DFT (PBE) gives Sr2SeCl2 (space group Ibam, #72) (remark: doubtful) a hole effective mass m_h* harmonically averaged over directions of 4.610 m0. GW (G₀W₀@PBE) gives 4H-SiC (space group P63mc) (+0.75% biaxial strain in the (0001) plane) a computed band gap E_g of 3.1 eV. Experiment gives unstrained SiC (4H, P63mc) a band gap of 3.26 eV (300 K). WC predicts that gallium indium oxide (GaInO3) (space group R3c, #161) (-1.5% isotropic strain within the (0001) plane) has a computed smallest direct gap of 1.664 eV. Experimentally, unstrained GaInO3 (β-Ga2O3 type, C2/m) has a band gap of 3.3 eV (approximate). DFT (PBEsol) predicts that a 2D slab of GeSe (germanium selenide) (remark: doubtful) has a CBM effective mass of 0.12 m0. SevenNet-l3i5 (machine-learned potential) gives tantalum tungsten nitride (TaW2N3) (space group P-3m1, #164) a stiffness matrix element C44 of 42.27 GPa, a Poisson's ratio (Hill) of 0.365, a speed of sound (longitudinal, polycrystalline) of 4.635 km/s, a transverse wave speed c_T in a polycrystalline solid of 2.138 km/s and a Debye temperature from elastic wave velocities of 331.0 K. DFT (PBEsol) predicts that a sheet of TaMoSe4 has an E_vac − E_F of 5.5 eV. DFT (PBEsol) gives Pb3SnTi2O9 (space group P4mm) (-0.5% biaxial strain in the (001) plane) a mean atomic volume of 13 Å^3/atom. WC gives intermetallic VCo2Sn (space group Fm-3m, #225) a net magnetic moment μ of 0.7 μB per atom. As measured, it has a saturation moment per atom of 0.302 μB (L2_1 Heusler). DFT (PBEsol) predicts that cobalt tungsten phosphide (CoWP) (space group Pnma, #62) (strained +2.4% in shear between [010] and [001]) has a density of states within about 0.4 eV of the Fermi energy of 0.620 states/eV per atom, a total energy per atom referenced to zero strain of 2.691 meV/atom and a τ of 3.003 GPa. DFT (PBEsol) gives gallium antimonide-I (uniaxial [001] strain of +0.8%) a lowest ω_opt(Γ) (< 0 if imaginary) of 220.5 cm⁻¹. DFT (PBE) predicts that gamma-cobalt orthosilicate (+0.5% isotropic strain within the (001) plane) has a mean atomic volume of 10 Å^3/atom. When unstrained Co2SiO4 (Pnma) is measured, the volume is 10.54 Å³/atom (diffraction). PET-OMat-S+D3(BJ) (machine-learned potential) predicts that tin platinum sulfide (SnPt2S6) (space group P-3m1, #164) has a compression modulus of 50 GPa. SCAN gives GeSiO4 (space group Cmmm) (+2.4% uniaxial strain along [001], other dimensions held) a computed band gap E_g of 3.3 eV. DFT (PBEsol) predicts that TaNbBi2 (space group Pc) has a density of 12.85 g/cm^3, a mean nearest-neighbour (NN) spacing of 2.847 angstrom, a lattice parameter a of 5.380 angstrom, a unit-cell edge length b of 5.380 angstrom, a length of lattice vector c of 6.736 angstrom and a ∠(a, c) of the conventional cell of 113.5 degrees. DFT (PBEsol) gives WSe3 (tungsten triselenide) (space group P2_1/c, #14) a mean atomic volume of 23 Å^3/atom. DFT (PBE) predicts that antiperovskite Sc3BIn (space group Pm-3m) has a density of states within about 0.2 eV of the Fermi energy of 0.957 states/eV per atom, an isotropic shear modulus μ (Hill approximation) of 55.01 GPa, a VRH Young's modulus of 133.6 GPa, a stiffness matrix element C11 of 160.8 GPa, a stiffness matrix element C12 of 36.49 GPa and a stiffness matrix element C44 of 50.69 GPa. DFT-LDA predicts that Sc7CCl12 (space group R-3, #148) (at a pressure of 8 GPa) has a mean atomic volume of 17 Å^3/atom. DFT (PBEsol) gives intermetallic ScHfFe4 (space group F-43m, #216) (-1.5% isotropic strain within the (110) plane) a net magnetic moment μ of 0.9 μB per atom. PET-OMat-S (machine-learned potential) gives intermetallic NbW (space group Pm-3m, #221) a ΔH_f of 0.0 eV per atom. r2SCAN meta-GGA predicts that AlBi2FeO6 (space group R3) (remark: doubtful: it includes the strain energy of another functional's geometry) has a ΔH_f of -1.9 eV per atom. r2SCAN meta-GGA predicts that Zr3Si5Ge8 (space group Pmm2) (remark: doubtful: it includes the strain energy of another functional's geometry) has a ΔH_f of 0.2 eV per atom. GW (G₀W₀@PBEsol) predicts that Ca2SnGeF8 (space group P4mm, #99) has a computed band gap E_g of 5.8 eV. r2SCAN meta-GGA gives α-quartz silica a mean atomic volume of 13 Å^3/atom. Measurements on SiO2 (P3221) find a volume of 12.58 Å³/atom (diffraction). r2SCAN meta-GGA gives LaLuAl2O6 (space group P21/c) (on the lattice of YLuAl2O6) a mean nearest-neighbour (NN) spacing of 1.837 angstrom and an average La-site bond length (4 nearest neighbors) of 2.319 angstrom. PBE0@PBE predicts that tantalum niobium oxide (TaNbO5) (space group Cm, #8) (strained +6.75% in shear between [100] and [010]) has a computed smallest direct gap of 5.522 eV. DFT-LDA gives Na6BiAs (space group P4/mmm) a compression modulus of 26 GPa. DFT (PBEsol) gives intermetallic AgZn (space group Fd-3m, #227) a mean atomic volume of 15 Å^3/atom. As measured, AgZn (Pm-3m) has a volume of 15.72 Å³/atom (diffraction). PET-MAD-S 1.6 (machine-learned potential) predicts that ThZn2 (space group P6/mmm) has an isotropic shear modulus μ (Hill approximation) of 34.77 GPa, a VRH Young's modulus of 88.92 GPa, a stiffness matrix element C11 of 137.6 GPa, a stiffness matrix element C12 of 40.96 GPa, a stiffness matrix element C13 of 50.59 GPa and a stiffness matrix element C33 of 70.90 GPa. PET-MAD-S 1.6 (machine-learned potential) gives AuSn2 (space group Fm-3m) a lowest ω_opt(Γ) (< 0 if imaginary) of 109.2 cm⁻¹. DFT (PBE) predicts that CsCl-type YZn has a compression modulus of 60 GPa. When it is measured, the bulk modulus is 64.2 GPa (single crystal, from single-crystal elastic constants). DFT (PBE) predicts that Na4SnS4 (sodium tetrathiostannate) (space group P-42_1c, #114) (uniaxial [110] strain of +1%) has a hole effective mass m_h* harmonically averaged over directions of 1.086 m0, a total energy per atom referenced to zero strain of 0.122 meV/atom and a uniaxial tensile stress (negative in compression) of 0.274 GPa. DFT (PBEsol) predicts that NiAs-type chromium monotelluride (remark: doubtful) has an average v_F of 3.603 10⁵ m/s.